Ag2Al3 (space group I4/mmm) | DFT-LDA | computed bandgap energy: 0.00 eV
HgSiF6 (space group R-3) | HSE03 | computed bandgap energy: 5.02 eV
ordered ZnGe0.5Si0.5P2 (space group I-4) | optB88-vdW | computed bandgap energy: 1.24 eV
SrNiF6 (space group R-3), same cell size and shape as CaNiF6 | DFT (PBEsol) | computed bandgap energy: 1.52 eV
Ba4Tl3InBi3As (space group Cm) | HSE06 hybrid DFT | computed bandgap energy: 0.92 eV
KLa2NbO6 (space group C2/m), -1.5% biaxial strain in the (010) plane | DFT-LDA | computed bandgap energy: 3.72 eV
ordered Ge0.75Sn0.25 (space group P-3m1) | N12-SX | computed bandgap energy: 0.00 eV
Ti6Si2As (space group P-62m) | HSE12s | computed bandgap energy: 0.00 eV
ReNiB2 (space group Amm2) | DFT-LDA | computed bandgap energy: 0.00 eV
brookite (titanium dioxide), +0.8% axial strain in the [001] direction | r2SCAN meta-GGA | computed bandgap energy: 2.74 eV [lab value: unstrained TiO2 (brookite, Pbca): band gap = 3.2 eV]
Al2ScSn (space group P4/mmm) | r2SCAN meta-GGA | computed bandgap energy: 0.00 eV
PtMn (space group P4/mmm), +2.25% biaxial strain in the (110) plane, other dimensions held | DFT (PBEsol) | computed bandgap energy: 0.00 eV [lab value: unstrained PtMn (P4/mmm): band gap = 0 eV (metallic, no gap)]
InSiTe3 (space group R-3) | HSE06+D3(BJ) | computed bandgap energy: 1.21 eV
Cu2GaAlSe4 (space group I-4), +5.4% shear strain between [110] and [001] | DD-r2SCANH | computed bandgap energy: 1.73 eV [lab value: unstrained CuAl0.5Ga0.5Se2 (alloy): band gap = 2.21 eV (single crystal, 10 K, from A exciton series, wavelength-modulated reflectivity)]
ordered LiCl0.75Br0.25 (space group Pm-3m), biaxial ε∥ = +1.2%, (001) plane | DSH+SOC | computed bandgap energy: 8.83 eV
ordered Zr0.5Ti0.5CoSi (space group Imma) | HSE12s | computed bandgap energy: 0.00 eV
CaCuO2 (space group Cmmm) | MS-B86bl | computed bandgap energy: 0.00 eV [lab value: CaCuO2 (P4/mmm): band gap = 1.5 eV]
Mg5CdO6 (space group P4/mmm) | DD-r2SCANH | computed bandgap energy: 4.30 eV
RbRhTe2 (space group R-3m) | PBEsol0 | computed bandgap energy: 1.65 eV
ordered Si0.5Ge0.25Sn0.25 (space group R3m), biaxial ε∥ = +2.4%, (0001) plane | HSE12s | computed bandgap energy: 0.25 eV
ordered Hf0.75Zr0.25 (space group Pmm2), same cell size and shape as Sc3Zr | optB88-vdW | computed bandgap energy: 0.00 eV
Ag2ZnO2 (space group Ibam) | HSE06 hybrid DFT | computed bandgap energy: 1.66 eV
YCu5As (space group P4/mmm) | HSE06 hybrid DFT | computed bandgap energy: 0.00 eV
zirconium disulfide (space group R-3m), biaxial ε∥ = +2%, (0001) plane | PBE0 | computed bandgap energy: 2.36 eV [lab value: unstrained ZrS2 (phase not stated): band gap = 1.68 eV (single crystal, 298 K, indirect, E perpendicular to c, optical transmission)]